Computed values

CrTi3C2N2 (P3m1, trigonal)
functional: MACE-MPA-0 (machine-learned potential)
energy of formation: -0.7 eV per atom

NbTi2S2Se4 (P3m1, trigonal)
functional: r2SCAN+rVV10
density of states within about 0.2 eV of the Fermi level: 0.398 states/eV per atom

KMg2F5 (Immm, orthorhombic)
functional: GGA-PBEsol
mean electron mass: 0.51 electron masses

Rb2MnCl6 (Fm-3m, cubic), spins parallel
functional: BEEF-vdW
net moment: 0.3 μB per atom

Rb2CuNiCl6 (P-3m1, trigonal), +1% biaxial strain in the (0001) plane
functional: HSE
net moment: 0.3 μB per atom

paramontroseite VO2, +2% uniaxial strain along [001], other dimensions held
functional: GGA-PBEsol
net moment: 0.3 μB per atom

VPd5As (P4/mmm, tetragonal)
functional: DFT-LDA
volume: 15 Å³ per atom

FePt3Ni12 (P4/mmm, tetragonal)
functional: EAM (force field)
bulk modulus: 197 GPa

delafossite PtCoO2, +1.12% shear strain between [1-100] and [0001]
functional: MACE-MPA-0 (machine-learned potential)
energy relative to the unstrained cell: 0.221 meV/atom
shear stress: 0.575 GPa

cubic CaSiO3 perovskite (Pm-3m)
functional: DD-r2SCANH
calculated smallest direct gap: 8.424 eV

In2Ga5PSb6 (R3m, rhombohedral), at 1 GPa
functional: optPBE-vdW
volume: 30 Å³ per atom

ordered Mo0.5W0.5Ge2 (Cmmm, orthorhombic), at 4 GPa
functional: r²SCAN
density of states within about 0.2 eV of the Fermi level: 0.168 states/eV per atom

InAlWO6 (P-31c, trigonal), -1.2% biaxial strain in the (11-20) plane
functional: HSE
calculated smallest direct gap: 4.286 eV

NiRh2Ti3 (P-3m1)
functional: PET-OMat-S (machine-learned potential)
remark: without LO-TO splitting
top optical phonon: 226 cm⁻¹

MoSnPt3Se10 (P3m1)
functional: DFT-LDA
density of states within about 0.4 eV of the Fermi level: 0.313 states/eV per atom

Hf2Ti2Cu3 (P3m1, trigonal)
functional: GGA-PBEsol
density of states within about 0.2 eV of the Fermi level: 1.235 states/eV per atom

Ca3Ta2O3S4 (P6_3, hexagonal)
functional: HSE
density of states within about 0.4 eV of the Fermi level: 0.214 states/eV per atom

LaTaO4 (Pbca, orthorhombic), +2.4% biaxial strain in the (001) plane, other dimensions held
functional: DD-r2SCANH
calculated band gap: 5.3 eV

Ba5Mg (Cmmm, orthorhombic)
functional: r²SCAN
calculated band gap: 0.0 eV

PtAu4Zn4 (I4/mmm, tetragonal)
functional: PET-MAD-S 1.6 (machine-learned potential)
volume: 16 Å³ per atom

ordered Na0.5Li0.5BC (P-6m2, hexagonal)
functional: GGA-PBEsol
volume: 8 Å³ per atom

Cu2ZnSnS4 (I-4), +2.4% biaxial strain in the (110) plane
functional: BEEF-vdW
volume: 22 Å³ per atom
experiment: unstrained Cu2ZnSnS4 (I-4): volume 20.02 Å³/atom (293 K, diffraction)

Ta3FePt (Cmme, orthorhombic)
functional: EAM (force field)
volume: 16 Å³ per atom

VCr2AlB4 (Pmmm, orthorhombic)
functional: MS1
volume: 9 Å³ per atom

Bi2O2Se (I4/mmm), +1.5% uniaxial strain along [100]
functional: DFT-LDA
volume: 18 Å³ per atom
experiment: unstrained Bi2O2Se (I4/mmm): volume 18.49 Å³/atom (diffraction)

Co2Ir (I4/mcm, tetragonal)
functional: HSE
net moment: 1.8 μB per atom

CsMgZn3As3 (Pmm2, orthorhombic)
functional: HSE
calculated band gap: 1.0 eV

BiInO3 (Pna2_1, orthorhombic), +2.25% biaxial strain in the (100) plane
functional: DFT-LDA
calculated smallest direct gap: 3.031 eV

Pt3Cu2Al (Cmmm, orthorhombic)
functional: GGA-PBEsol
density of states within about 0.4 eV of the Fermi level: 0.375 states/eV per atom
shear modulus (Hill average): 75.35 GPa
Young's modulus (Hill average): 202.9 GPa
Poisson's ratio (Hill average): 0.346
longitudinal speed of sound in a polycrystal: 4.598 km/s
transverse speed of sound in a polycrystal: 2.228 km/s

UPAs (P4/nmm)
functional: mBEEF
remark: doubtful
volume: 19 Å³ per atom

ordered Cs0.75Rb0.25I (Im-3m, cubic)
functional: DFT-LDA
hole mass (harmonic mean over directions): 0.875 m_e

CoPtAl2 (R3, rhombohedral)
functional: SevenNet-l3i5 (machine-learned potential)
transverse speed of sound in a polycrystal: 2.463 km/s
elastic Debye temperature: 347.1 K